| Formula | Symmetry | Case | observed | Functional | Remark | top zone-centre optical mode [cm^-1] |
|---|---|---|---|---|---|---|
| sodium orthovanadate (Na3VO4) | I-42m | - | - | r²SCAN | without LO-TO splitting | 837 |
| YCuOS | Pmm2 | +2.4% (001) biaxial strain, out-of-plane dimension fixed | - | GGA-PBEsol | without LO-TO splitting | 413 |
| PbSi5C3Ge3 | P3m1 | - | - | PET-MAD-S 1.6 (machine-learned potential) | without LO-TO splitting | 852 |
| AuTlTe2 | I-4m2 | -1.5% isotropic strain within the (001) plane | - | r²SCAN | without LO-TO splitting | 130 |
| ordered ZnSe0.5Te0.5 | P3m1 | at 8 GPa | - | DFT-LDA | without LO-TO splitting | 263 |
| AuAgO8Br2 | R3m | - | - | DFT-LDA | without LO-TO splitting | 814 |
| LiLaIn6 | P4/mmm | - | - | MACE-MPA-0 (machine-learned potential) | without LO-TO splitting | 218 |
| HfSiC2 | R3m | uniaxial strain ε = +0.5% along [1-100] | - | GGA-PBE | without LO-TO splitting | 764 |
| GeSi2 | P3m1 | - | - | GGA-PBEsol | without LO-TO splitting | 484 |
| NaKClI | R3m | at 2 GPa | - | GGA-PBE | without LO-TO splitting | 179 |
| dimolybdenum carbide (Mo2C) | Pbcn | at 2.5 GPa | - | DFT-LDA | without LO-TO splitting | 731 |
| cubic LAO | Pm-3m | +2.4% (001) biaxial strain, out-of-plane dimension fixed | - | GGA-PBE | without LO-TO splitting | 640 |
| CdZn2Te3 | I-4m2 | shear strain of +3% between the [001] and [110] directions | - | GGA-PBE | without LO-TO splitting | 176 |
| In2Ga2AlP5 | R3m | - | - | MACE-MPA-0 (machine-learned potential) | without LO-TO splitting | 421 |
| zinc-blende indium phosphide | - | +1% isotropic strain within the (001) plane | unstrained InP (zincblende, F-43m): highest zone-centre phonon 308.2 cm⁻¹ (4.2 K, quoted from earlier work) | Vashishta (force field) | without LO-TO splitting | 314 |
| AlIn5SbAs5 | Pm | - | - | MACE-MPA-0 (machine-learned potential) | without LO-TO splitting | 328 |
| ScInN2 | P4/mmm | - | - | DFT-LDA | without LO-TO splitting | 527 |
| Li4AgCuP2 | R3m | - | - | PET-MAD-S 1.6 (machine-learned potential) | without LO-TO splitting | 451 |
| PtIrSi | F-43m | - | - | SevenNet-l3i5 (machine-learned potential) | without LO-TO splitting | 303 |
| GaBN2 | P3m1 | - | - | GGA-PBEsol | without LO-TO splitting | 1050 |
| ZrTiS4 | P-3m1 | +3% biaxial strain in the (0001) plane | - | DFT-LDA | without LO-TO splitting | 346 |
| ordered Si0.5Ge0.3Sn0.2 | R3m | - | - | GFN1-xTB (tight binding) | without LO-TO splitting | 420 |
| TiCO4 | P63mc | - | - | MACE-MPA-0+D3(BJ) (machine-learned potential) | without LO-TO splitting | 1051 |
| Sr2ZrTiO6 | Amm2 | - | - | rigid-ion Morse (force field) | doubtful; without LO-TO splitting | 963 |
| CsRbMnH6 | F-43m | - | - | GGA-PBEsol | without LO-TO splitting | 1692 |
| In2AlAs3 | P3m1 | - | - | r2SCAN+rVV10 | without LO-TO splitting | 361 |
| PbSi4C5 | R3m | -1.2% isotropic strain within the (0001) plane | - | PET-OMat-S (machine-learned potential) | without LO-TO splitting | 908 |
| Fe2RhCoAl4 | P4/mmm | - | - | SevenNet-l3i5 (machine-learned potential) | without LO-TO splitting | 404 |
| platinum monogermanide (PtGe) | P2_13 | - | - | GGA-PBE | without LO-TO splitting | 180 |
| ordered Si0.5Ge0.5 | Pmma | -1% isotropic strain within the (001) plane | Si0.5Ge0.5 (diamond-type random alloy, Fd-3m): highest zone-centre phonon 490 cm⁻¹ (film, 300 K, Raman scattering) | Tersoff (force field) | without LO-TO splitting | 519 |
| LiBTe2 | R3m | - | - | MACE-MPA-0 (machine-learned potential) | without LO-TO splitting | 545 |
| PbSi6C7 | R3m | - | - | MACE-MPA-0 (machine-learned potential) | without LO-TO splitting | 842 |